DFT results

| formula | space group | system | experimental value | functional | volume [Å³ per atom] |
|---|---|---|---|---|---|
| NbFeSb | F-43m | - | - | DFT-LDA | 16.5 |
| Zr3HfN4 | Cmmm | - | - | DFT (PBE) | 12.0 |
| L12 TiPd₃ | - | - | volume 13.94 Å³/atom (diffraction) | DFT (PBE) | 15.2 |
| ordered CuAl₀.₅In₀.₅Te₂ | I-4 | - | - | PET-OMAD-S (machine-learned potential) | 28.3 |
| anti-La2O3-type Mg₃Sb₂ | - | biaxial ε_∥ = -3%, (0001) plane | unstrained Mg3Sb2 (P-3m1): volume 26.18 Å³/atom (diffraction) | SevenNet-l3i5+D3(BJ) (machine-learned potential) | 24.6 |
| zinc-blende ZnSe | F-43m | uniaxially strained by -2% along [111] | unstrained ZnSe (F-43m): volume 22.55 Å³/atom (diffraction) | Stillinger-Weber (force field) | 22.6 |
| Li₃Au | Fm-3m | - | volume 15.64 Å³/atom (diffraction) | DFT (PBEsol) | 15.0 |
| ordered Hf₀.₅Ti₀.₅N | R3m | - | - | r2SCAN meta-GGA | 13.3 |
| A15 Nb3Ga | Pm-3n | - | volume 17.21 Å³/atom (diffraction) | PET-OMAD-S (machine-learned potential) | 16.8 |
| Cu3Ni | P-6m2 | - | - | PET-OMAD-S (machine-learned potential) | 11.0 |
| AuGa2 | Fm-3m | - | volume 18.57 Å³/atom (diffraction) | DFT (PBEsol) | 18.8 |
| cuprite (Cu₂O) | - | under 5 GPa | Cu2O (Pn-3m) at ambient pressure: volume 12.97 Å³/atom (diffraction) | rigid-ion Morse (force field) | 12.5 |
| dolomite (CaMgC₂O₆) | - | - | volume 10.67 Å³/atom (diffraction) | optB88-vdW | 10.9 |
| hcp Re | - | biaxial ε_∥ = +3%, (10-10) plane | unstrained Re (P63/mmc): volume 14.71 Å³/atom (diffraction) | PET-MAD-S 1.6 (machine-learned potential) | 15.3 |
| CaCuN | P6₃/mmc | - | - | DFT-LDA | 12.6 |
| fcc La | - | - | volume 37.30 Å³/atom (diffraction) | DFT (PBE) | 37.3 |